First-principles data

CaMgAl (Imma, orthorhombic) by OFR2 => volume 23.7 Å3/atom
ε-TiO, +4.5% (0001) biaxial strain by rSCAN => volume 10.9 Å3/atom [experiment: unstrained TiO (Fm-3m): volume 9.11 Å³/atom (diffraction)]